First-principles data

According to HSE06+D3, Bi2O2(TeO3) (space group No. 39) has a calculated least direct gap of 3.16 eV, a calculated band gap with spin-orbit coupling of 3.08 eV, a density of 8.13 g/cm³ and an energy above competing phases of -23 meV/atom. As measured, it has a band gap of 3.21 eV and a density of 7.78 g/cm³ (smirnite, specific gravity).
At the PBE0 level, HfZr3O8 (space group No. 121) shows a net magnetic moment of 0.00 μB per atom.